Calculated properties

ordered Sn₀.₅Ge₀.₅Se₀.₅Te₀.₅ (R3m), +1% uniaxial deformation along [0001] / DFT-PBE / ΔE vs. the undeformed cell 0.232 meV per atom / uniaxial stress (tension positive) 0.261 GPa
ScIn2AlO6 (R3) / DFT-PBE / formation energy from the elements -2.33 eV/atom
ordered PtGe₀.₂₅Si₀.₇₅ (Pm), -2.4% equibiaxial strain in (100) / DFT-PBE / lattice constant a 5.879 Å / b 3.571 Å / c 5.887 Å / density ρ 12.59 g/cm^3 / nearest-neighbor distance averaged over all atoms 2.443 Å / minimum first-shell distance around Pt 2.427 Å
RhAuPb4 (I422), +1.6% uniaxial strain along [110] / DFT-PBE / N(E) within ~0.2 eV of EF 0.517 states/eV per atom / ΔE vs. the undeformed cell 1.090 meV per atom / uniaxial stress (tension positive) 0.837 GPa
PtNiSi₂ (Pmn2₁) / TPSS (remark: doubtful: it includes the strain energy of another functional's geometry) / formation energy from the elements -0.56 eV/atom
ordered Ba₀.₅Ca₀.₅TiO₃ (P4/mmm) / hybrid DFT (HSE06) / calculated Eg^dir 3.308 eV
beta-PdZn (P4/mmm) / DFT (r2SCAN) / N(E) within ~0.2 eV of EF 0.209 states/eV per atom / mean Fermi velocity ⟨vF⟩ 10.69 10⁵ m/s
Mn₂GaSi (Pmn2₁), opposite spins on successive (100) layers / DFT-PBEsol / N(E) within ~0.2 eV of EF 0.753 states/eV per atom / maximum local spin moment 2.345 μB
WN (P6₃mc) / DFT-PBE / density ρ 16.00 g/cm^3 / nearest-neighbor distance averaged over all atoms 2.170 Å / lattice constant a 5.724 Å / c 5.788 Å / ⟨dNN⟩ (W site, 6-fold coordination) 2.199 Å; vs experiment: WN (phase not stated): density = 15940 kg/m³, or 15.94 g/cm³
ilmenite-type MnSnO₃, ε_biax = -2.25% in the (0001) plane, all other strains zero / DFT-PBE / maximum local spin moment 4.409 μB / ΔE vs. the undeformed cell 16.31 meV per atom / average in-plane stress (tensile positive) -9.343 GPa
ordered W₀.₅Mo₀.₅Si₂ (C2/m), shear strain of +4.5% between the [001] and [010] directions / DFT-PBE / N(E) within ~0.2 eV of EF 0.089 states/eV per atom / ΔE vs. the undeformed cell 17.02 meV per atom / shear stress 8.772 GPa
GdN (Fm-3m) / PBEsol+U / N(E) within ~0.2 eV of EF 0.045 states/eV per atom / spin polarisation of the electronic states near the Fermi level 89.81 % / maximum local spin moment 7.029 μB; vs experiment: GdN (Fm-3m): ordered moment = 7 μB (film, 79.4 nm, for Gd, SQUID saturation magnetisation)
ordered Mg₀.₅Zn₀.₅O (P3m1), ε_biax = +3% in the (112̄0) plane, all other strains zero / MACE-MPA-0 (machine-learned potential) (remark: without LO-TO splitting) / highest-frequency Γ mode without LO–TO splitting 468 1/cm
cubic SrTiO₃ / DFT (LDA) / calculated Eg^dir 2.102 eV; vs experiment: smallest direct gap = 3.85 eV (spectroscopic ellipsometry at room temperature)
ordered Cd₀.₇₅Hg₀.₂₅Te (R3m) / Stillinger-Weber (force field) / mean atomic volume 33.9 Å3/atom
AuGaSSe (Cm), -0.5% equibiaxial strain in (001) / PBE+D3(BJ) (remark: doubtful) / N(E) within ~0.2 eV of EF 0.218 states/eV per atom